Computed values

compound & space group & system & observed & theory & remark & result \\
\hline
MoGe & #63 & at the lattice parameters of MoSi & - & AM05 & - & density of states within about 0.2 eV of the Fermi level 0.576 states/eV per atom; mean Fermi velocity 3.563 10⁵ m/s \\
Sn$_{5}$S$_{2}$Se$_{2}$Te & #160 & - & - & PET-MAD-S 1.6 (machine-learned potential) & - & formation energy -0.38 eV per atom \\
HgZnS$_{2}$ & #31 & - & - & r2SCAN & without LO-TO splitting & highest zone-center phonon frequency 319 cm⁻¹ \\
Y$_{4}$AsP$_{2}$Se & #10 & +1.5% biaxial strain parallel to (001), zero out-of-plane strain & - & PBEsol & - & density of states within about 0.2 eV of the Fermi level 0.216 states/eV per atom; energy relative to the unstrained cell 6.402 meV/atom; mean in-plane stress, positive in tension 2.920 GPa \\
NbRuC & #156 & - & - & MS2 & - & density of states within about 0.2 eV of the Fermi level 0.739 states/eV per atom; mean Fermi velocity 3.860 10⁵ m/s \\
ScAlSi & #139 & - & - & PBEsol & without LO-TO splitting & highest zone-center phonon frequency 368 cm⁻¹ \\
YSeH & P63/mmc & - & - & optPBE-vdW & - & theoretical band gap 2.07 eV \\
Pb$_{3}$Ge$_{7}$ & #160 & - & - & r2SCAN+rVV10 & - & volume 27.1 Å³ per atom \\
Ta$_{6}$Mn$_{4}$CoPd & #139 & - & - & PET-OMat-S (machine-learned potential) & - & formation energy -0.19 eV per atom \\
Cu$_{3}$AsTe$_{4}$ & #121 & - & - & r2SCAN & - & lattice constant a 5.983 Å; lattice constant c 11.85 Å; density 6.077 g/cm³; mean distance to the nearest neighbour 2.561 Å \\
KIF6 & R-3 & - & - & PBEsol & - & hole mass (harmonic mean over directions) 4.098 m_e; shear modulus (Hill average) 5.76 GPa; Young's modulus (Hill average) 14.94 GPa; elastic constant C11 22.56 GPa; elastic constant C12 11.22 GPa \\
Sc3YO & Pm-3m & at 0.5 GPa & - & PET-OMat-S (machine-learned potential) & - & volume 19.9 Å³ per atom \\
Y$_{2}$ZnGeO$_{6}$ & #148 & - & - & HSE06 & - & density 6.116 g/cm³; mean distance to the nearest neighbour 1.971 Å; lattice constant a 5.469 Å; lattice constant c 12.95 Å; mean distance from the Y site to its 3 nearest neighbours 2.214 Å \\
Cd$_{4}$Zn$_{3}$S$_{6}$Se & #160 & - & - & Stillinger-Weber (force field) & - & shear modulus (Hill average) 37.88 GPa; Young's modulus (Hill average) 97.06 GPa; elastic constant C11 130.0 GPa; elastic constant C12 47.67 GPa; elastic constant C13 44.68 GPa; elastic constant C33 131.5 GPa \\
SnGe & #53 & uniaxial strain ε = -1% along [010] & - & GFN1-xTB (tight binding) & - & volume 28.2 Å³ per atom \\
Ba$_{4}$ZnAu & #123 & - & - & r2SCAN & - & theoretical band gap 0.00 eV \\
CuSnF6 & P-1 & -4.5% uniaxial strain along [010] & unstrained CuSnF6 (P-1): volume = 13.44 Å³/atom (diffraction) & PBEsol & - & volume 13.1 Å³ per atom \\
NbWSiC3 & P3m1 & +1.6% biaxial strain in the (10-10) plane & - & PBEsol & - & lowest optical phonon at the zone centre (negative if imaginary) 81.18 cm⁻¹ \\
ZrTiCo$_{2}$Cu$_{2}$In$_{2}$ & #115 & under biaxial strain of +0.8% in the (110) plane & - & PET-MAD-S 1.6 (machine-learned potential) & - & energy relative to the unstrained cell 0.873 meV/atom; mean in-plane stress, positive in tension 1.137 GPa \\
Pt5InP & P4/mmm & - & - & r2SCAN & - & formation energy -0.51 eV per atom \\
RbFeS$_{2}$ & #15 & - & - & LDA & doubtful: it includes the strain energy of another functional's geometry & formation energy -0.90 eV per atom \\
SO$_{2}$ & #41 & 2 GPa & SO2 (Aea2) at ambient pressure: highest zone-centre phonon = 1322 cm⁻¹ (infrared absorption) & rVV10 & without LO-TO splitting & highest zone-center phonon frequency 1216 cm⁻¹ \\
Cd$_{2}$MgS$_{3}$ & #44 & - & - & PET-OMAD-S (machine-learned potential) & - & mean lattice thermal conductivity at 300 K 8.848 W/(m K); mean lattice thermal conductivity at 300 K with a single isotope of each element 9.118 W/(m K) \\
CsAgHgSe$_{2}$ & #119 & - & - & rMS-RPBEl & - & volume 31.1 Å³ per atom \\